Compound & Symmetry & Case & Method & Computed band gap [eV] & experimental value \\
\hline
ordered Sr$_{0.5}$Ca$_{0.5}$S & R$\bar{3}$m & - & HSE06 hybrid DFT & 3.41 & - \\
CsVO$_3$ & Pbcm & - & G0W0 with spin-orbit coupling & 5.62 & optical gap 3.37 eV (powder, indirect transition, Tauc plot) \\
K$_2$SrZn$_2$O$_4$ & C2/m & - & HSE06 hybrid DFT & 3.52 & - \\
TiBeB & P$\bar{6}$m2 & without spin polarization & r2SCAN meta-GGA & 0.00 & - \\
Sn2GeSe3 & P3m1 & - & HSE06 hybrid DFT & 0.34 & - \\
CaTaO2N & Cc & - & HSE06 hybrid DFT & 2.38 & CaTaO2N (orthorhombic perovskite, Pnma): band gap 2.4 eV (powder, diffuse reflectance) \\
ScTiNbO$_6$ & P4$_2$nm & - & HSE06 hybrid DFT & 3.64 & - \\
α-quartz GeO$_2$ & - & - & DD-RSH-CAM with spin-orbit coupling & 7.86 & band gap 6.6 eV (hexagonal, quartz type) \\
TiPd$_2$ & I4/mmm & - & DFT (PBEsol) & 0.00 & - \\
AcCuPb & P6$_3$/mmc & - & DFT (PBEsol) & 0.00 & - \\
langbeinite-type Rb$_2$Mg$_2$W$_3$O$_{12}$ & - & - & HSE06 hybrid DFT & 6.05 & - \\
Ca$_3$Au$_4$P$_4$ & P$\bar{3}$m1 & - & r2SCAN+rVV10 & 0.00 & - \\
Rb$_2$LiVO$_4$ & Cc & - & HSE06 hybrid DFT & 5.59 & Rb2LiVO4 (Cmc21): optical gap 3.8 eV (at an unstated temperature, by diffuse reflectance, on a polycrystalline sample) \\
Ba$_2$PbThO$_6$ & R$\bar{3}$ & - & DD-r2SCANH with spin-orbit coupling & 4.19 & - \\
HfSbI & Pmmn & - & HSE06 hybrid DFT & 0.00 & - \\
Be$_2$Al$_4$BC$_3$ & R$\bar{3}$m & - & r2SCAN meta-GGA & 0.00 & - \\